Simulation summary

At the r2SCAN level, La2YCu2O4Se2 [I4/mmm] shows an average volume per atom of 17.6 Å^3/atom.
According to r²SCAN+rVV10, Al4As2S3 [Cc] has an average volume per atom of 22.4 Å^3/atom.
Measurements on MgNb2O6 (Pbcn) find a volume of 11.31 Å³/atom (diffraction). At the HSE06 level, columbite-type MgNb2O6 shows an average volume per atom of 11.3 Å^3/atom.
At the r²SCAN+rVV10 level, CdSn2I6 [C2/m] shows an average volume per atom of 36.4 Å^3/atom.
At the r2SCAN level, SnIF [Pmn21] shows an average volume per atom of 28.6 Å^3/atom.
According to r2SCAN, ZnPdO2 [P42/mmc] has an average volume per atom of 12.3 Å^3/atom.
At the r²SCANh level, RbBaInMoO6 [F-43m] shows an average volume per atom of 13.7 Å^3/atom.
At the r2SCAN level, Rb3ReO5 [P212121] shows an average volume per atom of 23.5 Å^3/atom.